DFT results

SOGGA11 run on Ru₄Nb₃C₆ [No. 166] finished: density of states within about 0.4 eV of the Fermi level = 0.471 states/eV per atom
rev-vdW-DF2 run on Sn₅SSe₈Te [No. 156], with the lattice vectors of Pt₅SSe₈Te finished: density of states within about 0.4 eV of the Fermi level = 0.321 states/eV per atom
r2SCAN run on Sc₃YN₂ [No. 194] finished: density of states within about 0.4 eV of the Fermi level = 0.725 states/eV per atom
GFN1-xTB (tight binding) run on TaW₃S₈ [No. 44], pressurized to 3 GPa finished: density of states within about 0.4 eV of the Fermi level = 0.316 states/eV per atom
rev-vdW-DF2 run on Sr2FeO3Cl [P4/nmm] finished: density of states within about 0.4 eV of the Fermi level = 0.404 states/eV per atom, spin polarisation near the Fermi level = -73.56 %, largest spin moment on one atom = 3.418 μB; vs experiment: ordered moment 3.93 μB (for Fe, at 4 K, by neutron diffraction, on a powder)
PBEsol run on SnGe₁₁ [No. 21], ε_biax = -0.5% in the (010) plane finished: density of states within about 0.4 eV of the Fermi level = 0.050 states/eV per atom, energy relative to the unstrained cell = 0.468 meV/atom, mean in-plane stress, positive in tension = -0.587 GPa
r2SCAN run on CrAg₃Te₄ [No. 215] finished: density of states within about 0.4 eV of the Fermi level = 0.565 states/eV per atom, spin polarisation near the Fermi level = 20.36 %, largest spin moment on one atom = 2.840 μB
BLYP run on AgCd2GaO4 [Fmm2] finished: density of states within about 0.4 eV of the Fermi level = 0.261 states/eV per atom
r2SCAN run on Pt₆Al₈Si [No. 148], with the lattice vectors of Pt₆Ga₈Si finished: density of states within about 0.4 eV of the Fermi level = 0.178 states/eV per atom
r2SCAN+D3(BJ) run on TiMo3SSe7 [Cm], at 4 GPa finished: density of states within about 0.4 eV of the Fermi level = 0.290 states/eV per atom
PBEsol run on Ge₆Si₅C₃ [No. 8], -2% axial strain in the [001] direction finished: density of states within about 0.4 eV of the Fermi level = 0.080 states/eV per atom, energy relative to the unstrained cell = 3.036 meV/atom, uniaxial stress, positive in tension = -2.793 GPa
PBEsol run on HfWO₄ [No. 113] finished: density of states within about 0.4 eV of the Fermi level = 0.381 states/eV per atom
PBEsol run on HfTiIr₄Zn₂ [No. 119] finished: density of states within about 0.4 eV of the Fermi level = 0.369 states/eV per atom, energy relative to the P4/mmm order with 100% unlike pairs = 74.59 meV/atom
AM05 run on In5AlN4P2 [P3m1] finished: density of states within about 0.4 eV of the Fermi level = 0.092 states/eV per atom
rSCAN run on TaSi₅CGe₅ [No. 156] finished: density of states within about 0.4 eV of the Fermi level = 0.370 states/eV per atom
rVV10 run on La₂CoIn₈ [No. 123] finished: density of states within about 0.4 eV of the Fermi level = 0.505 states/eV per atom
HSEsol run on BaGa₆ [No. 63] finished: density of states within about 0.4 eV of the Fermi level = 0.270 states/eV per atom
HSE06 run on AlGa5N5As [P3m1], at 12 GPa finished: density of states within about 0.4 eV of the Fermi level = 0.070 states/eV per atom
PBEsol run on Lu6Se5 [C2/m] finished: density of states within about 0.4 eV of the Fermi level = 0.522 states/eV per atom
HSE06 run on Ni8B3C [P422] finished: density of states within about 0.4 eV of the Fermi level = 0.361 states/eV per atom
rev-vdW-DF2 run on Cu3Ta13 [Amm2] finished: density of states within about 0.4 eV of the Fermi level = 0.905 states/eV per atom
SCAN run on Pd7AuIn4 [P-6m2] finished: density of states within about 0.4 eV of the Fermi level = 0.337 states/eV per atom
AM05 run on NiVO₄ [No. 12] finished: density of states within about 0.4 eV of the Fermi level = 0.368 states/eV per atom, spin polarisation near the Fermi level = 26.74 %, largest spin moment on one atom = 0.469 μB
r2SCAN run on SiBi₃O₇ [No. 20] (remark: doubtful: the average over energy may be far from the value at the Fermi level itself, and can even change the other way) finished: density of states within about 0.4 eV of the Fermi level = 0.270 states/eV per atom